crystal & space group & system & functional & result & experiment \\
\hline
fct CoPt & - & antiferromagnetic order between adjacent (001) planes & GGA-PBEsol & density of states within about 0.4 eV of the Fermi energy 1.322 states/eV per atom; maximum local spin moment 1.787 Bohr magnetons; total energy with respect to the ferromagnetically initialised solution 31.84 meV per Co atom & CoPt (P4/mmm): ordered moment 1.7 μB (for Co, on a powder) \\
rutile titanium dioxide & - & ε$_{biax}$ = +1% in the (001) plane & Buckingham (force field) & mean atomic volume 10 Å³ per atom & unstrained TiO2 (P42/mnm): volume 10.41 Å³/atom (diffraction) \\
CaZn$_6$O$_7$ & Imm2, no. 44 & - & DFT-LDA & mean atomic volume 12 Å³ per atom & - \\
CdMnS2 & Cm & +1.6% uniaxial strain along [100] & PET-OMat-S+D3(BJ) (machine-learned potential) & mean atomic volume 23 Å³ per atom & - \\
MnFe$_2$CoB$_2$ & Cm, no. 8 & - & SevenNet-0 (machine-learned potential) & softest optical mode frequency at q = 0 (negative if unstable) 130.9 cm-1 & - \\
KCu2NbSe4 & Ama2 & - & PW91 & calculated E$_g$^dir 1.455 eV & - \\
TaTiCN & P3m1 & - & PET-OMAD-S (machine-learned potential) & elastic stiffness c44 141.4 GPa; VRH Poisson's ratio 0.263; longitudinal sound velocity v$_l$ (polycrystalline) 6.928 km s⁻¹; v$_t$ (polycrystal) 3.929 km s⁻¹; θ$_D$ from elastic constants 593.1 K & - \\
InGa2As3 & I-4m2 & -1.6% biaxial strain in the (001) plane & RPBE & mean atomic volume 26 Å³ per atom & - \\